Task: estimate the DFT-PBEsol result for elemental gallium (Ga) (R-3m, No. 166) (at 1 GPa) (remark: without LO-TO splitting).
Answer: maximum zone-center phonon frequency (no LO-TO splitting) 287 cm^-1
Experimentally, Ga (Cmce) at ambient pressure has a highest zone-centre phonon of 246 cm⁻¹ (Raman scattering).

Q: What does SevenNet-l3i5 (machine-learned potential) give for anti-CdI2-type dititanium monoxide (P-3m1, No. 164) (+1% uniaxial strain along [1-100]) (remark: without LO-TO splitting)?
A: The maximum zone-center phonon frequency (no LO-TO splitting) is 382 cm^-1.